Calculated properties

Q: What does PBEsol give for sphalerite (SZn) ([001], [110] shear strain component = +0.75%)?
A: The mean nearest-neighbour distance is 2.318 Å, the shortest S–neighbor distance in the first coordination shell is 2.318 Å and the longest S bond length in the first coordination shell is 2.323 Å.

Q: What does revPBE+D3(BJ) give for orthorhombic BrCsI₂Pb [No. 47] (optimization started from an orthorhombic Pmmm cell)?
A: The V/N is 46 Å³ per atom.
In the lab, BrCsI2Pb (P21/m) shows a volume of 48.16 Å³/atom (295 K, diffraction).

Task: estimate the PBE result for orthorhombic tin lead silicide (Sn₂PbSi) [No. 25] (-0.75% isotropic strain within the (001) plane) (remark: doubtful).
Answer: density of states within about 0.2 eV of the Fermi energy 0.136 states/eV per atom

Q: What does PBEsol give for NbSiP [P4/nmm]?
A: The V/N is 15 Å³ per atom.

Task: estimate the GW (G0W0@PBE) result for trigonal ordered Mg₀.₅Zn₀.₅O [No. 156] (+1% isotropic strain within the (0001) plane).
Answer: calculated electronic band gap 3.5 eV
Measurements on Mg0.5Zn0.5O (alloy) find a band gap of 4.5 eV (film).

Task: estimate the PBE result for an atomically thin sheet of ordered PbS₀.₅Se₀.₅.
Answer: calculated minimum direct band gap 1.338 eV

Task: estimate the PBEsol result for rhombohedral ordered Ga₀.₅Al₀.₅Sb [No. 160] (-1% isotropic strain within the (0001) plane).
Answer: out-of-plane strain ε⊥ for the (0001) orientation 0.541 %

Q: What does SevenNet-l3i5 (machine-learned potential) give for trigonal Au₂CdGeO₄ [No. 164] (remark: doubtful: it includes the strain energy of another functional's geometry)?
A: The E_form is -0.4 eV/atom.

Q: What does PBEsol give for LiCaHSiO4 [P21]?
A: The effective mass of electrons is 0.49 m0.

Task: estimate the LDA result for cubic nickel silicide (NiSi) [No. 225].
Answer: E_form 0.0 eV/atom
In the lab, NiSi (Pnma) shows a formation enthalpy of -20.5 kcal/mol (298 K).

Task: estimate the PBE+D3(BJ) result for trigonal ordered VS₁.₅Se₀.₅ [No. 164].
Answer: density of states within about 0.4 eV of the Fermi energy 0.503 states/eV per atom, spin polarization near EF -14.97 %, max. atomic spin moment ms 0.771 μ_B and energy relative to the P3m1 ordering 0.386 meV/atom

Q: What does LDA give for trigonal ordered ZnS₀.₅Se₀.₅ [No. 156] (remark: without LO-TO splitting)?
A: The ω_max(Γ) is 317 1/cm.